Computed values

## ordered Al0.5Ga0.5As in P3m1, no. 156
RPBE results
cell volume per atom: 24.2 Å3/atom

## Ga3AlO6 in Cm, -2% uniaxial strain along [001]
HSE06@PBE results
calculated direct band gap: 4.521 eV
experiment: Al0.5Ga1.5O3 (alloy, monoclinic beta, C2/m): band gap 5.15 eV (film, XPS energy loss onset)

## Cr2O3 in R-3c, no. 167, shear strain of +2.4% between the [11-20] and [1-100] directions
LDA results
max. atomic spin moment ms: 2.184 Bohr magnetons
strain energy: 0.971 meV atom⁻¹
shear stress: 1.536 GPa
experiment: unstrained Cr2O3 (corundum, R-3c): ordered moment 2.8 μB (for Cr, neutron diffraction)

## TiTaAl4 in Imma, no. 74, (100) biaxial strain, ε = +1.6%
SevenNet-0 (machine-learned potential) results
strain energy: 2.255 meV atom⁻¹
mean in-plane normal stress in the tension-positive convention: 1.354 GPa

## ZnSn2GeO4 in Cm, no. 8
SCAN results
harmonic mean of the directional hole effective masses: 2.452 m0

## NbMo3C2N2 in Pm, no. 6, (010) biaxial strain, ε = -1.6%
r2SCAN results
cell volume per atom: 10.3 Å3/atom

## Mo2STe3 in P-3m1, -2.25% biaxial strain in the (0001) plane
rev-vdW-DF2 results
cell volume per atom: 22.5 Å3/atom

## BiSbTe3 in R3m, no. 160, at 2 GPa
PET-MAD-S 1.6 (machine-learned potential) results
cell volume per atom: 31.2 Å3/atom

## ScAl3O6 in R3, no. 146
rigid-ion Morse (force field) results
remark: without LO-TO splitting
maximum zone-center phonon frequency (no LO-TO splitting): 878 cm⁻¹

## ordered Zr0.75Ti0.25O2 in P-43m, no. 215
PBEsol results
cell volume per atom: 10.8 Å3/atom

## MnFe2Ni3 in P2/m, no. 10, (001) in-plane biaxial strain of -2.25%, no out-of-plane cell relaxation
AM05 results
N(E) within ~0.2 eV of EF: 1.032 states/eV per atom
spin polarization near the Fermi level: 26.77 %
max. atomic spin moment ms: 2.316 Bohr magnetons

## Fe2Co3Ni3 in P-4m2
MEAM (force field) results
bulk modulus K: 200 GPa

## MgGeAs2 in R-3m, no. 166
r2SCAN results
ρ: 5.149 g/cm3
mean nearest-neighbor separation: 2.678 Å
unit cell dimension a: 3.730 Å
unit cell dimension c: 19.81 Å
mean bond length between the As site and its 6 nearest neighbours: 2.715 Å

## SrPbTi2O6 in P4/mmm, no. 123, (001) biaxial strain, ε = -2%
LDA results
calculated energy gap: 1.72 eV
experiment: Pb0.5Sr0.5TiO3 (alloy): optical gap 3.55 eV (film)

## AuInS2 in P3m1
HSE06 results
calculated energy gap: 0.00 eV

## In4SeS3 in P3m1
PET-OMAD-S+D3(BJ) (machine-learned potential) results
E_f: -0.54 eV/atom

## Ge9Si5 in R3m, no. 160
Tersoff (force field) results
VRH shear modulus G: 56.85 GPa
aggregate Young's modulus Y (VRH): 138.9 GPa
elastic stiffness coefficient c11: 166.5 GPa
elastic stiffness coefficient c12: 45.74 GPa
elastic stiffness coefficient c13: 37.30 GPa
elastic stiffness coefficient c33: 174.3 GPa

## MnNiP in P-62m, no. 189, (0001) biaxial strain, ε = -1.6%
PBE results
unit cell dimension a: 5.765 Å
unit cell dimension c: 3.514 Å
ρ: 7.122 g/cm3
mean nearest-neighbor separation: 2.234 Å
shortest Mn–neighbor distance in the first coordination shell: 2.307 Å
largest Mn–ligand distance in the first coordination shell: 2.680 Å

## ordered Mg0.5Cd0.5SnAs2 in I-4, no. 82
PET-OMat-S+D3(BJ) (machine-learned potential) results
minimum optical phonon frequency ω_min at the Γ point (imaginary modes negative): 39.51 cm⁻¹

## Au4Li in R-3m, no. 166
PBEsol results
N(E) within ~0.2 eV of EF: 0.283 states/eV per atom

## Na2MgNiF7 in Imma, no. 74
r2SCAN results
max. atomic spin moment ms: 1.000 Bohr magnetons

## HgIn in R-3m, no. 166, (0001) biaxial strain, ε = -0.75%
PBEsol results
N(E) within ~0.2 eV of EF: 0.441 states/eV per atom
average band velocity magnitude at EF: 12.03 10⁵ m/s

## FePt2Ni in P4/mmm, no. 123
PBE results
N(E) within ~0.2 eV of EF: 0.818 states/eV per atom
average band velocity magnitude at EF: 3.544 10⁵ m/s
spin polarization near the Fermi level: -53.93 %
max. atomic spin moment ms: 3.085 Bohr magnetons

## Mo3CrN4 in P2/m, no. 10
LAK results
remark: doubtful
magnetic moment per atom: 0.19 μB/atom